Computed values

DFT-r2SCAN predicts that Al$_8$Cu$_2$IrPt in No. 21 has a density of electronic states g(E) within roughly 0.4 eV on either side of the Fermi level of 0.365 states/eV per atom. DFT-PBEsol gives CoCu$_6$Ni$_2$Pt$_3$ in No. 25 (ε$_{biax}$ = +1.2% in the (100) plane) an average volume per atom of 12 A^3/atom. PBE+D3(BJ) gives copper scandium oxide in No. 123 a crystal density of 5.601 g cm⁻³, an average nearest-neighbor distance of 2.036 angstrom, a lattice parameter along the a axis of 3.841 angstrom, a c of 2.824 angstrom and an average distance from the Sc site to its 4 nearest neighbors of 2.384 angstrom. DFT-PBE predicts that Sn2ZnCd3SSe5 in P3m1 has an E$_f$ of -0.5 eV atom⁻¹. DFT-PBEsol gives a 2D sheet of MoReS$_4$ an EA of 4.4 eV. PBE0@PBE predicts that Cl$_6$Cs$_2$PbSn in No. 83 has a computed energy gap of 2.8 eV. DFT-PBEsol predicts that HfO$_6$SnSr$_2$ in No. 12 has a wavenumber of the lowest-lying optical phonon at the Brillouin zone centre (negative if imaginary) of 73.79 cm-1, an average electronic part of the relative permittivity of 4.266 and a directionally averaged long-wavelength refractive index of 2.065. DFT-PBE gives Lu$_2$Y in No. 166 a density of electronic states g(E) within roughly 0.2 eV on either side of the Fermi level of 1.450 states/eV per atom and a mean magnitude of the group velocity on the Fermi surface of 2.705 10⁵ m/s. PBE+U predicts that EuGa$_2$P$_2$ in No. 10 has a maximum spin magnetic moment on a single atom of 6.730 μB. PW91 predicts that CN$_2$Nb$_3$Ru in No. 107 has a density of electronic states g(E) within roughly 0.2 eV on either side of the Fermi level of 0.577 states/eV per atom. GFN1-xTB (tight binding) gives SSeW in No. 156 an effective mass of electrons of 0.57 m₀. In the lab, ErS (Fm-3m) shows a volume of 20.15 Å³/atom (diffraction). DFT-PBE predicts that ErS in Fm-3m (remark: not the ground state) has an average volume per atom of 22 A^3/atom. PBE+D3(BJ) predicts that ordered In$_{0.25}$Ga$_{0.75}$Te in No. 156 (ε$_{biax}$ = +0.8% in the (0001) plane) has a strain energy per atom of 0.851 meV atom⁻¹ and a direction-averaged in-plane stress σ$_{ip}$ (positive for tension) of 0.597 GPa. In the lab, Ga2LiPd (Fm-3m) shows a = 6.055 Å (diffraction). DFT-PBEsol predicts that Ga$_2$LiPd in No. 225 has a lattice parameter along the a axis of 6.093 angstrom, a crystal density of 7.423 g cm⁻³, an average nearest-neighbor distance of 2.638 angstrom, a shortest Pd–neighbor distance in the first coordination shell of 2.638 angstrom and a longest Pd–neighbour distance in the first coordination sphere of 2.638 angstrom. DFT-r2SCAN predicts that aluminum tantalate in No. 12 (uniaxial [010] strain of +3%) has a computed direct band gap of 4.718 eV. PET-OMAD-S (machine-learned potential) predicts that Al$_2$In$_3$NP$_4$ in No. 160 has a Voigt–Reuss–Hill shear modulus of 35.25 GPa, a Young's modulus E in the Hill approximation of 92.04 GPa, a VRH Poisson's ratio of 0.305, a Vickers hardness H$_V$ from an empirical formula of 5.323 GPa, a longitudinal sound velocity v$_l$ (polycrystalline) of 5.472 km/s and a transverse acoustic velocity v$_T$ in polycrystalline form of 2.896 km/s. When LiNbO3 (R3c) is measured, the formation enthalpy is -1338 kJ/mol. DFT-PBE gives paraelectric lithium niobate in No. 167 (remark: doubtful: it includes the strain energy of another functional's geometry) an E$_f$ of -2.6 eV atom⁻¹. DFT-PBE predicts that ordered Mg$_{0.25}$Zn$_{0.75}$O in No. 38 (uniaxial [001] strain of +2.25%) has a strain energy per atom of 2.196 meV atom⁻¹ and a uniaxial stress σ (positive in tension) of 2.585 GPa. DFT-PBE gives BaTaTe$_3$ in No. 194 an average volume per atom of 33 A^3/atom. DFT-PBEsol gives AsInPSb in No. 25 a lattice parameter along the a axis of 3.981 angstrom, a lattice parameter b of 5.544 angstrom, a c of 4.068 angstrom, a crystal density of 6.334 g cm⁻³, an average nearest-neighbor distance of 2.705 angstrom and a shortest P–neighbor distance in the first coordination shell of 2.713 angstrom. DFT (LDA) gives Al3AsP2 in P3m1 a single-crystal elastic constant C13 of 42.85 GPa, a single-crystal elastic constant C33 of 165.3 GPa, a single-crystal elastic constant C44 of 41.39 GPa, a VRH Poisson's ratio of 0.263, a Vickers hardness H$_V$ from an empirical formula of 7.106 GPa and a longitudinal sound velocity v$_l$ (polycrystalline) of 7.099 km/s. DFT-PBEsol predicts that CaO$_6$SrTi$_2$ in No. 121 (under biaxial strain of +1.6% in the (001) plane, other dimensions fixed) has a strain energy per atom of 6.463 meV atom⁻¹ and a direction-averaged in-plane stress σ$_{ip}$ (positive for tension) of 5.914 GPa. DFT-PBEsol gives Li2SbPO6 in R-3 a crystal density of 4.932 g cm⁻³, an average nearest-neighbor distance of 1.784 angstrom, a lattice parameter along the a axis of 4.867 angstrom, a c of 12.93 angstrom and an average distance from the P site to its 6 nearest neighbors of 1.722 angstrom. DFT-PBE gives Al$_2$O$_6$PbSn in No. 155 (remark: doubtful) a density of electronic states g(E) within roughly 0.2 eV on either side of the Fermi level of 0.087 states/eV per atom.